First-principles data

Calculations on Hf2Nb3Ni6Ir9 (space group R-3m) with r2SCAN meta-GGA yield an average volume per atom of 14 A^3/atom.
Calculations on Cs$_{3}$FeSe$_{3}$ (space group P-1) with r²SCAN+rVV10 yield an enthalpy of formation of -1.2 eV/atom.
With HSE06 hybrid DFT, we obtain for ordered W$_{0.25}$Mo$_{0.75}$O$_{2}$ (space group P1) a calculated bandgap energy of 0.0 eV.
Calculations on CaPbSiO$_{5}$ (space group P-1) with r2SCAN meta-GGA yield a net spin moment of 0.0 Bohr magnetons per atom.
With r²SCAN+D4, we obtain for chlorotrifluorosilane (space group Cmc2$_{1}$) a ρ of 2.00 g/cm³ and a formation energy with respect to competing phases of 23 meV per atom.
With r2SCAN meta-GGA, we obtain for Na$_{2}$FeSiS$_{4}$ (space group I-4) a ρ of 2.40 g/cm³, a formation energy with respect to competing phases of 30 meV per atom and an E$_{coh}$ per atom of 3.92 eV/atom.
With r²SCAN+U fit to orders, we obtain for brownmillerite Sr$_{2}$MnAlO$_{5}$ (transition: Néel) a Weiss constant from a fit to ordered spin states of -94 K, a spin-wave bandwidth from exchange constants fitted to magnetic orderings of 12 meV and a magnon velocity v$_{m}$ by energy-mapping analysis of 5.1 km/s.
Experimentally, BiNiO3 (P-1) has an ordered moment of 1.76 μB (for Ni, 5 K, neutron powder diffraction). Calculations on bismuth nickelate (space group R3c) with r²SCAN+U yield a highest magnetic moment on any atom of 1.33 Bohr magnetons and an absolute spin polarisation at the Fermi level of 100 %.
With r2SCAN meta-GGA, we obtain for Lu$_{2}$BeO$_{4}$ (space group Cmc2$_{1}$) an average volume per atom of 12 A^3/atom.
Calculations on Ba$_{2}$SrI$_{6}$ (space group P-62m) with HSE06 hybrid DFT yield a calculated bandgap energy of 3.6 eV.
Calculations on Hf$_{5}$Au$_{3}$B (space group P6$_{3}$/mcm) with the learned potential PET-MAD, at its own relaxed structure and not DFT's yield a volume V after geometry optimisation with a machine-learned force field of 18.27 A^3/atom, an E$_{f}$ (MLIP energies, MLIP-relaxed geometries) of -0.585 eV/atom and a MLIP energy above competing phases (MLIP-relaxed structures) of 6 meV per atom.
Calculations on LaPdBi (space group F-43m) with r2SCAN meta-GGA yield a net spin moment of 0.0 Bohr magnetons per atom.
With r2SCAN meta-GGA, we obtain for Ta$_{3}$Mn$_{8}$Al (space group P1) an average volume per atom of 14 A^3/atom.
With r²SCAN+U, we obtain for cubic BaFeO3 (space group Pm-3m) a shear modulus G of 94.9 GPa and an E-modulus of 235 GPa.
With r²SCAN+rVV10, we obtain for FeScO3 (space group Pnma) an average volume per atom of 11 A^3/atom.
With r²SCAN+rVV10, we obtain for Zn$_{4}$ON$_{2}$ (space group R3m) an average volume per atom of 12 A^3/atom.